Calculated properties

| crystal | space group | system | experimental value | theory | remark | result |
|---|---|---|---|---|---|---|
| trigonal WVS₂Se₂ | P3m1, #156 | +3% equibiaxial strain in (0001), other strain components zero | - | PBE+D3(BJ) | - | total magnetic moment per atom 0.13 μB per atom |
| hexagonal iron arsenide FeAs | P6₃/mmc, #194 | - | FeAs (Pnma): volume = 13.81 Å³/atom (diffraction) | vdW-DF2 | doubtful | mean atomic volume 17.4 Å³ per atom |